First-principles data

BaLaFeTaO₆ (I-4) by DFT-PBEsol -> lattice constant a 5.633 Å, lattice constant c 8.142 Å, density 7.830 g/cm³, mean distance to the nearest neighbour 2.120 Å, shortest distance from O to its first shell of neighbours 1.993 Å, longest distance from O to its first shell of neighbours 2.081 Å
Cs2NaYbF6 (Fm-3m) by DFT-r2SCAN -> volume 17.8 Å³/atom
RbAu₂PSe₄ (I222) by PET-MAD-S 1.6 (machine-learned potential) -> lowest optical phonon at the zone centre (negative if imaginary) 12.75 cm⁻¹
carborundum (SiC) (P-4m2) by LAK -> volume 10.6 Å³/atom [observed: SiC (24-layer polytype, R3m): volume = 10.37 Å³/atom (diffraction)]
Li₂HgSiSe₄ (I-42m) by vdW-DF2 -> elastic Debye temperature 202.6 K
BaVSSe₂ (Amm2), spin polarization neglected by DFT-PBEsol (remark: doubtful: the average over energy may be far from the value at the Fermi level itself, and can even change the other way) -> density of states within about 0.2 eV of the Fermi level 0.891 states/eV per atom
Sc₄SbTe₃ (Fmmm) by DFT-PBEsol -> calculated band gap 0.00 eV
KPrS2 (R-3m) by vdW-DF2 -> calculated band gap 0.00 eV
Ba₅YC₆ (C2/m), same cell size and shape as Ba₅YO₆ by DFT-PBEsol -> mean distance to the nearest neighbour 2.489 Å
In₄SnS₄ (Pa-3) by DFT-PBEsol -> electron effective mass 0.16 m_e
CdZnPbSe₄ (I-4) by DFT-PBEsol -> formation energy -0.35 eV/atom
GeTeF6 (R-3), at 5 GPa by DFT-r2SCAN -> calculated band gap 2.40 eV
Sn9Si7 (P3m1) by DFT-r2SCAN -> calculated band gap 0.00 eV
hafnium(IV) chloride (HfCl₄) (P2/c), biaxial ε_∥ = +2%, (001) plane by rev-vdW-DF2 -> lattice constant a 6.413 Å, lattice constant b 7.500 Å, lattice constant c 6.157 Å, density 3.818 g/cm³, mean distance to the nearest neighbour 2.381 Å, shortest distance from Cl to its first shell of neighbours 2.313 Å [observed: HfCl4 (P2/c): a = 6.327, b = 7.377, c = 6.2 Å (diffraction, on the paper's own axes); unstrained HfCl4 (P2/c): density = 3.9 g/cm³]
In2SnBr2I4 (C2/m) by DFT-r2SCAN -> volume 39.0 Å³/atom
Ca5Bi2O2 (P4/mmm) by evGW0@r2SCAN -> calculated smallest direct gap 2.072 eV, median energy of the optical transitions 5.330 eV